crystal & functional & largest atomic moment [μB] & magnetisation [T] & size of the spin polarisation at Fermi level [%] & measured \\
\hline
B2 VFe & r2SCAN & 2.46 & 0.37 & 33 & ordered moment = 1.14 μB (CsCl type, ordered, for Fe, approximate, derived from sublattice moments of 80% ordered sample), net moment = 0.41 μB/atom (roughly) \\